DFT results

* FeMoO4(OH) (C2/c): r²SCAN+U largest atomic moment 4.02 μB, magnetisation 0.00 T, lead of parallel spins over the best other order -96 meV per magnetic atom
* Fe2O3 (Pnnm, #58): r²SCAN+U largest atomic moment 3.76 μB, magnetisation 0.00 T, lead of parallel spins over the best other order -288 meV per magnetic atom; vs lab value: Fe2O3 (R-3c): ordered moment = 4.6 μB (for Fe); Fe2O3 (γ (maghemite)): saturation magnetisation = 0.503 T (bulk)